## Hf6RuRh (I4/mmm)
r2SCAN+SOC results
energy of formation: -0.41 eV/atom

## Ta3Rh (Cmcm)
PET-OMat-S (machine-learned potential) results
energy of formation: -0.22 eV/atom

## CdCuO2 (I-42d)
MACE-MPA-0 (machine-learned potential) results
energy of formation: -0.80 eV/atom

## KOsAlH6 (P312)
MS2 results
remark: doubtful: it includes the strain energy of another functional's geometry
energy of formation: -0.23 eV/atom

## AgInAl5 (P4/mmm)
HSE results
energy of formation: 0.12 eV/atom

## MnCo2Al (P4/mmm)
PET-OMat-S (machine-learned potential) results
energy of formation: -0.35 eV/atom
measured: MnCo2Al (alloy, Pm-3m): formation enthalpy -110.4 kJ/mol (298 K, high-temperature direct synthesis calorimetry)

## Ba2CaAu (Pmmn)
PET-OMat-S (machine-learned potential) results
energy of formation: -0.38 eV/atom

## Ba2SnO4 (Fddd)
AM05 results
remark: doubtful: it includes the strain energy of another functional's geometry
energy of formation: -2.26 eV/atom

## C8H7AsO2 (P2_1)
r2SCAN+D3(BJ) results
energy of formation: -0.13 eV/atom

## PbZn4Te5 (R-3m)
r²SCAN results
energy of formation: -0.27 eV/atom

## BaRh3Cd2 (P6/mmm)
r²SCAN results
energy of formation: -0.15 eV/atom

## SrSc2O4 (C2/m)
rev-vdW-DF2 results
energy of formation: -3.39 eV/atom

## HfPtTe4 (C2/m)
vdW-DF-cx results
energy of formation: -0.46 eV/atom

## Mg5Ni6Al (Immm)
MACE-MPA-0 (machine-learned potential) results
energy of formation: -0.24 eV/atom

## Nb2GaC MAX phase
RPA@r2SCAN results
energy of formation: -0.62 eV/atom

## GaAlO3 (R3m)
MACE-MPA-0 (machine-learned potential) results
energy of formation: -2.55 eV/atom